DFT results

cubic perovskite strontium titanate / HSE06+D3 / average volume per atom: 11.5 A^3/atom; vs observed: volume = 11.91 Å³/atom (diffraction)
RbBi₂ (space group Fd3̄m, #227) / RPBE / average volume per atom: 40.0 A^3/atom